Calculated properties

compound; space group; method; result; measured
SnO2; Fd-3m; DFT (LDA); theoretical direct gap Eg,dir 1.870 eV; SnO2 (rutile, P42/mnm): band gap = 3.8 eV (powder, UV-vis-NIR diffuse reflectance)
HfZr3O; R-3m; r2SCAN+D3(BJ); DOS within ~0.4 eV of EF 0.738 states/eV per atom; -